DFT results

r2SCAN+U+rVV10 predicts that Cs2HgFeBr6 [I4/mmm] has an on-site magnetic moment m_Fe of 3.60 Bohr magnetons. r2SCAN+rVV10 gives Ag4SiTe5 [I4] a number of electrons in occupied 4d states per Ag atom of 9.8, an occupied Ag 4d band centre relative to EF of -4.51 eV, a number of electrons in occupied 3p states per Si atom of 2.5, a number of electrons in occupied 5s states per Te atom of 1.8, an occupied Te 5s band centre relative to EF of -11.42 eV and a number of electrons in occupied 5p states per Te atom of 4.4. DFT (r2SCAN) gives cubic Fe2WAl [Fm-3m, No. 225] a total DOS at the Fermi energy calculated with SOC of 0.36 per eV per atom and an E_coh with spin-orbit coupling of 5.20 eV/atom. DFT (r2SCAN) gives orthorhombic NbAu [Cmme, No. 67] a partial DOS of Nb 4d states at EF per eV and Nb atom of 0.79 and a partial DOS of Au 5d states at EF per eV and Au atom of 0.13. DFT (r2SCAN) gives the 193Ir Mössbauer spectrum of Eu3Ir2H12 [P-3m1] an iridium isomer shift referenced to metallic iridium of 0.55 mm/s. DFT (r2SCAN) predicts that V2Ni3Rh3 [Pmmm] has a net spin moment of 0.1 μ_B/atom. DFT (r2SCAN) predicts that orthorhombic PbYCuO3 [Cmcm, No. 63] has a nearest-neighbour bond length d(Cu–O) of 1.82 Å, a nearest-neighbour bond length d(Y–O) of 2.26 Å and a nearest-neighbour bond length d(Pb–O) of 2.32 Å. DFT (r2SCAN) predicts that orthorhombic CsCaHfF7 [Cmcm, No. 63] has a formation energy per atom of -4.0 eV/atom. r2SCAN+rVV10 gives tetragonal Ca4Cu3Sb8 [P-4m2, No. 115] an imaginary part of the dielectric constant due to interband transitions at 0.5 eV of 68, an imaginary part of the dielectric constant due to interband transitions at 0.75 eV of 40, an imaginary part of the dielectric constant due to interband transitions at 1 eV of 22, an imaginary part of the dielectric constant due to interband transitions at 1.25 eV of 14, an imaginary part of the dielectric constant due to interband transitions at 1.5 eV of 7.5 and an imaginary part of the dielectric constant due to interband transitions at 2 eV of 6.0. hybrid DFT (HSE06) predicts that tetragonal Sr3MnSnO7 [I4mm, No. 107] has a calculated Eg of 1.8 eV. hybrid DFT (HSE06) predicts that orthorhombic Li5CrBr8 [Cmmm, No. 65] has a magnitude of the largest Cr magnetic moment within atomic spheres of 2.95 Bohr magnetons. DFT (r2SCAN) predicts that monoclinic Zn3SnF8 [Cm, No. 8] has a calculated Eg of 4.1 eV. r2SCAN+U predicts that monoclinic Y4U2O11 [C2, No. 5] has an E_hull of 46 meV per atom and a mass density of 7.22 g/cm³. DFT (r2SCAN) predicts that Hf2CoCuGe2 [P3m1] has a number of electrons in occupied 4s states per Ge atom of 1.3, an occupied Ge 4s band centre relative to EF of -10.07 eV, a number of electrons in occupied 4p states per Ge atom of 3.2 and an occupied Ge 4p band centre relative to EF of -4.06 eV. DFT (r2SCAN) predicts that monoclinic Mn2Al9 [P21/c, No. 14] has a nearest-neighbour bond length d(Mn–Al) of 2.40 Å. DFT (r2SCAN) gives Y2Ni4Ga3Si [P-4m2] a nearest-neighbour bond length d(Ni–Ga) of 2.35 Å, a nearest-neighbour bond length d(Ni–Si) of 2.35 Å and a nearest-neighbour bond length d(Y–Ni) of 3.08 Å. DFT (r2SCAN) predicts that YCu4In [F-43m] (remark: metallic, and in good metals electrons carry most of the heat) has a ratio of bulk to shear moduli (K/G) of 2.02, a speed of longitudinal sound waves of 4.83 km s⁻¹, a transverse speed of sound of 2.64 km s⁻¹, an average speed of sound of 2.94 km s⁻¹, a Debye temperature of 352 K and a minimum lattice contribution to the thermal conductivity of 0.91 W m-1 K-1. Measurements on it find a Debye temperature of 330 K (calorimetric, relaxation calorimetry). DFT (r2SCAN) gives orthorhombic Mg2Hf4Zr [Cmmm, No. 65] a small-sphere absorption in water over the 400–700 nm range of 16 μm²/μm³ and a small-sphere absorption in water over the 700–1350 nm range of 3.9 μm²/μm³. DFT (r2SCAN) predicts that cubic MgCoRhGe [F-43m, No. 216] has a G of 70.7 GPa, a Young's modulus of elasticity of 183 GPa, a Poisson ratio (ν) of 0.29, a mass density of 8.09 g/cm³, an inverse volume compressibility of 148 GPa and a universal anisotropy index A^U of 0.28. r2SCAN shifted to the HSE06 gap gives monoclinic Na5SnAs3 [P21/c, No. 14] a nb(589 nm) of 3.29, a refractive index at 589 nm at 52° to the c axis of 3.59 and a refractive index at 589 nm for light polarized at 21° to a of 3.85. DFT (r2SCAN) predicts that orthorhombic CaPdAu3 [Cmcm, No. 63] has an imaginary part of the dielectric constant due to interband transitions at 0.5 eV of 45, an imaginary part of the dielectric constant due to interband transitions at 0.75 eV of 33, an imaginary part of the dielectric constant due to interband transitions at 1 eV of 36, an imaginary part of the dielectric constant due to interband transitions at 1.25 eV of 26, an imaginary part of the dielectric constant due to interband transitions at 1.5 eV of 23 and an imaginary part of the dielectric constant due to interband transitions at 2 eV of 15. DFT (r2SCAN) gives orthorhombic BaCuScSe3 [Cmcm, No. 63] a C44 of 19.9 GPa, a C55 of 32.1 GPa and a C66 of 41.9 GPa. DFT (r2SCAN) gives trigonal Ti3NbMn8 [P3m1, No. 156] an incompressibility of 88 GPa. DFT (r2SCAN) predicts that orthorhombic CoPt3Cu2 [Cmmm, No. 65] has a Vzz at the Co nucleus of -4.91 ×10²¹ V/m², a cobalt electric field gradient (EFG) asymmetry parameter of 0.21, a Co NQCC (absolute value) of 49.8 MHz and a Co NQR frequency ν_NQR (highest line) of 10.6 MHz. r2SCAN+rVV10 gives AuBi3 [P21/m] a DOS(EF) of 0.42 per eV per atom. DFT (r2SCAN) predicts that monoclinic NaAgBe2F6 [C2/c, No. 15] has an effective mass of electrons at an angle of 15° to the normal of the ab plane of 0.62 m0, a b-axis electron effective mass of 0.71 m0 and an effective electron mass at 15° to the a direction of 0.72 m0. DFT (r2SCAN) gives tetragonal Sr2MgPt4Sb3 [P-4m2, No. 115] a DOS(EF) of 0.40 per eV per atom. DFT (r2SCAN) predicts that tetragonal Ti5AlPb2 [I4/mcm, No. 140] has a cell volume per atom of 19 Å³ per atom. r2SCAN+rVV10 predicts that monoclinic TlCa2AcSe4 [P2/m, No. 10] has a formation energy per atom of -1.9 eV/atom. DFT (r2SCAN) gives tetragonal Ca2SnBiN [P4/mmm, No. 123] a total DOS at the Fermi energy calculated with SOC of 0.20 per eV per atom. DFT (r2SCAN) predicts that AgAl7 [Fm-3m] has a G of 46.6 GPa, a Young's modulus of elasticity of 120 GPa, a Poisson ratio (ν) of 0.29, a mass density of 3.82 g/cm³, an inverse volume compressibility of 94.1 GPa and a universal anisotropy index A^U of 0.19. DFT (r2SCAN) predicts that orthorhombic Mg2HfIr3 [Cmmm, No. 65] has a formation energy per atom of -0.7 eV/atom.